First-principles data

formula; symmetry; system; measured; theory; remark; result
orthorhombic Cd₅Hg₂S₆Se; Imm2; neutral S-on-Hg antisite (next to 4 S), calculated in a cell of 28 atoms; -; HSE06; doubtful: the cell, or its vacuum, may be too small for this result; "calculated widest band gap in the vicinity of the Fermi level 1.787 eV; calculated highest occupied to lowest unoccupied eigenvalue gap 1.787 eV"
orthorhombic O₄SnZn₂; Cmmm; S-on-O substitution (3-fold site), 1 out of 16; -; CAM-B3LYP; -; "calculated widest band gap in the vicinity of the Fermi level 4.762 eV; calculated highest occupied to lowest unoccupied eigenvalue gap 4.762 eV"
WMoS4; Cm; Se substituting for S (site 1 of 4), 1 in 24; undoped WMoS4 (alloy, P63/mmc): band gap 1.4 eV (photoluminescence at ambient conditions); HSE06@PBE; -; "calculated widest band gap in the vicinity of the Fermi level 1.422 eV; calculated highest occupied to lowest unoccupied eigenvalue gap 1.422 eV"
triclinic ClFGe; P1; -; -; HSE06; -; "calculated widest band gap in the vicinity of the Fermi level 5.082 eV; calculated highest occupied to lowest unoccupied eigenvalue gap 5.082 eV"
ScInGaN3; Cc; -; -; r²SCAN; -; "calculated widest band gap in the vicinity of the Fermi level 2.534 eV; calculated highest occupied to lowest unoccupied eigenvalue gap 2.534 eV"
low-temperature monoclinic BiO₄P; -; -; optical gap 3.8 eV (from a Tauc plot for an indirect gap, at an unstated temperature, by diffuse reflectance, on a powder); r2SCAN+D4; -; "calculated widest band gap in the vicinity of the Fermi level 4.478 eV; calculated highest occupied to lowest unoccupied eigenvalue gap 4.478 eV"
triclinic Li₄O₅Te; P1̄; S-on-O substitution (site 5 of 5), 1 out of 20; -; HISS; -; "calculated widest band gap in the vicinity of the Fermi level 4.722 eV; calculated highest occupied to lowest unoccupied eigenvalue gap 4.722 eV"
tetragonal ordered CdS₀.₂₅Se₀.₂₅Te₀.₅; P4̄m2; -; -; HSE06; -; "calculated widest band gap in the vicinity of the Fermi level 1.337 eV; calculated highest occupied to lowest unoccupied eigenvalue gap 1.337 eV"
scheelite-type O₄VY; I4₁/a; Bi-on-Y substitution, 1 out of 4; undoped O4VY (I41/amd): optical gap 3.7 eV (powder, 295 K, inflection point of the photoluminescence excitation edge); DD-RSH-CAM; -; "calculated widest band gap in the vicinity of the Fermi level 5.174 eV; calculated highest occupied to lowest unoccupied eigenvalue gap 5.174 eV"
ScInCrF6; C2; neutral F vacancy (site 3 of 3), 27-atom cell; -; HSE06; -; "calculated widest band gap in the vicinity of the Fermi level 2.185 eV; calculated highest occupied to lowest unoccupied eigenvalue gap 2.185 eV; total magnetization of the cell 13 μB; largest on-site spin moment 3.529 μB"
rhombohedral B₂PSb; R3m; -; -; DD-RSH-CAM; -; "calculated widest band gap in the vicinity of the Fermi level 0.980 eV; calculated highest occupied to lowest unoccupied eigenvalue gap 0.980 eV"
tetragonal GeMg₂Se₄; I4̄2m; neutral Se-on-Ge antisite, calculated in a cell of 35 atoms; undoped GeMg2Se4 (orthorhombic, Pnma): band gap 2.02 eV (single crystal); evGW0@r2SCAN; -; "calculated widest band gap in the vicinity of the Fermi level 2.222 eV; calculated highest occupied to lowest unoccupied eigenvalue gap 2.222 eV"